{"formula": "O5TiY2", "sg": "Cmcm", "xc": "MACE-MPA-0 (machine-learned potential)", "remark": "without LO-TO splitting", "top optical phonon [cm-1]": 721}
{"formula": "Cl2ILi", "sg": "R-3m", "xc": "DFT-LDA", "density [g/cm³]": 2.956, "mean distance to the nearest neighbour [Å]": 2.315, "lattice constant a [Å]": 6.466, "lattice constant c [Å]": 9.529, "mean distance from the Li site to its 8 nearest neighbours [Å]": 3.447}
{"formula": "MgO6Sn5", "sg": "P4mm", "case": "8 GPa", "xc": "PET-MAD-S 1.6+D3(BJ) (machine-learned potential)", "volume [Å³/atom]": 14.5}
{"formula": "TaTi", "sg": "Cmmm", "xc": "DFT-LDA", "density of states at the Fermi level [states/eV per atom]": 1.866, "mean Fermi velocity [10⁵ m/s]": 3.447}
{"formula": "CoCu4IrMoW", "sg": "Amm2", "case": "(001) in-plane biaxial strain of +0.5%", "xc": "DFT (r2SCAN)", "density of states within about 0.2 eV of the Fermi level [states/eV per atom]": 0.871, "energy relative to the unstrained cell [meV/atom]": 0.587, "mean in-plane stress, positive in tension [GPa]": 1.579}
{"formula": "Zn2SeTe", "sg": "R3m", "experiment": "ZnSe0.5Te0.5 (alloy, F-43m): band gap 2.3 eV", "xc": "PBE+D2", "theoretical smallest direct gap [eV]": 0.476}
{"formula": "O3PbSe", "sg": "P21/m", "case": "(001) in-plane biaxial strain of +0.8%", "xc": "rVV10", "remark": "without LO-TO splitting", "top optical phonon [cm-1]": 722}
{"formula": "Li8O6V", "sg": "R-3", "case": "+2.25% equibiaxial strain in (0001), other strain components zero", "xc": "CHGNet 0.3.0 (machine-learned potential)", "energy relative to the unstrained cell [meV/atom]": 5.462, "mean in-plane stress, positive in tension [GPa]": 4.294}
{"formula": "Al2La3O9Ti", "sg": "Cmmm", "xc": "WC", "density of states within about 0.4 eV of the Fermi level [states/eV per atom]": 0.257, "spin polarisation near the Fermi level [%]": 36.14, "largest spin moment on one atom [μB]": 0.590}
{"formula": "CaNbO2S", "sg": "P4/mmm", "xc": "MACE-MPA-0 (machine-learned potential)", "elastic constant C44 [GPa]": 12.03, "Poisson's ratio (Hill average)": 0.360}
{"formula": "SeTi", "sg": "P63/mmc", "case": "(0001) in-plane biaxial strain of -1.2%", "experiment": "unstrained SeTi (P63/mmc): volume 17.06 Å³/atom (diffraction)", "xc": "rev-vdW-DF2", "volume [Å³/atom]": 16.7}
{"formula": "Br2CdCl2Zn", "sg": "Cm", "case": "(100) in-plane biaxial strain of +3%", "xc": "DFT-LDA", "theoretical smallest direct gap [eV]": 2.715}